Simulation summary

In the lab, CdCr2S4 (Fd-3m) shows a net moment of 0.857 μB/atom (at 2 K, by SQUID magnetometry, on a single crystal). spinel CdCr2S4 (Fd-3m) was studied in DFT-PBEsol, where its magnetization M equals 0.86 μB/atom.

Li2MnSnS4 (I-42m) was studied in MACE-MPA-0 (machine-learned potential), where its ΔEf equals -0.86 eV/atom.

ZrTiSi2 (P21/m) (+2% biaxial strain in the (100) plane) was studied in WC, where its mean density of states in a window of roughly ±0.2 eV centred on EF equals 0.292 states/eV per atom.

In experiments on unstrained WO3 (P21/c), the electron mass is 0.9 m_e (298 K, approximate value). Within DFT-PBE, tetragonal tungstia (P4/ncc) ((100) biaxial strain, ε = +3%) (remark: doubtful) is found to have an effective mass of electrons of 0.25 m_0.

Within MACE-MPA-0 (machine-learned potential), O₆SnSr₂Ti (P4/mmm) is found to have an average volume per atom of 13.0 Å³ per atom.

B₂In₂P₃Sb (Amm2) was studied in PET-OMat-S (machine-learned potential) (remark: doubtful: it relaxed to a cell whose proportions differ from the given one's by over 8%), where its lowest optical phonon frequency at Γ (imaginary shown as negative) equals 40.91 cm⁻¹.

D022 Pt₃V (I4/mmm) (-1% [110] uniaxial strain) was studied in MEAM (force field), where its strain energy per atom equals 1.249 meV per atom and its tension-positive uniaxial stress equals -2.692 GPa.

In the lab, CuGaO2 (delafossite) shows an optical gap of 3.6 eV (direct absorption edge). Within DFT-HSE06, 2H delafossite copper(I) gallium oxide is found to have a computed E_gap of 2.46 eV.

Within DFT-PBEsol, AgPt (P6̄m2) is found to have an a of 2.757 angstrom, a cell parameter along the c axis of 4.754 angstrom, a mass per unit volume of 16.07 g/cm3, a nearest-neighbor distance averaged over all atoms of 2.757 angstrom, a min. Pt–1NN distance of 2.757 angstrom and a maximum distance from Pt to its first-shell neighbors of 2.861 angstrom.

In experiments on unstrained PbTe (Fm-3m), the band gap is 0.31 eV (direct). Within GLLB-SC, rock-salt lead monotelluride (Fm3̄m) (+1.2% [001] uniaxial strain) is found to have a computed E_gap of 1.37 eV.

alpha-hafnium metal ((101̄0) biaxial strain, ε = -0.75%) was studied in DFT (LDA), where its mean density of states in a window of roughly ±0.2 eV centred on EF equals 0.812 states/eV per atom and its average Fermi velocity equals 3.861 10⁵ m/s.

Cr2AlB2 (Cmmm) was studied in SevenNet-l3i5 (machine-learned potential), where its average volume per atom equals 9.5 Å³ per atom.

Measurements on unstrained TiCo (Pm-3m) find a = 2.986 Å (powder, X-ray diffraction). Within DFT-PBE, B2 TiCo (Pm-3m) (-1.5% uniaxial strain along [111]) (remark: doubtful) is found to have an a of 2.966 angstrom, a mass per unit volume of 6.797 g/cm3, a nearest-neighbor distance averaged over all atoms of 2.534 angstrom, a min. Ti–1NN distance of 2.534 angstrom, a maximum distance from Ti to its first-shell neighbors of 2.580 angstrom and a ⟨ε⊥⟩ of 0.517 %.

Within GFN1-xTB (tight binding), boron nitride (P6̄m2) ((0001) biaxial strain, ε = +3%) (remark: doubtful) is found to have a directionally averaged hole effective mass (harmonic mean) of 1.986 m_0.

Within PET-OMat-S (machine-learned potential), Hg₂S₂SeZn (Imm2) (remark: without LO-TO splitting) is found to have a maximum zone-center phonon frequency (no LO-TO splitting) of 285 cm⁻¹.

When CaV2O6 (C2/m) is measured, a = 10.063, b = 3.674, c = 7.04 Å (powder, synchrotron X-ray diffraction, on the paper's own axes). Within DFT-PBE, CaV2O6 (C2/m) is found to have an a of 10.82 angstrom, a lattice parameter b of 3.657 angstrom, a cell parameter along the c axis of 7.258 angstrom, a mass per unit volume of 2.800 g/cm3, a nearest-neighbor distance averaged over all atoms of 1.791 angstrom and a β (conventional cell) of 100.7 °.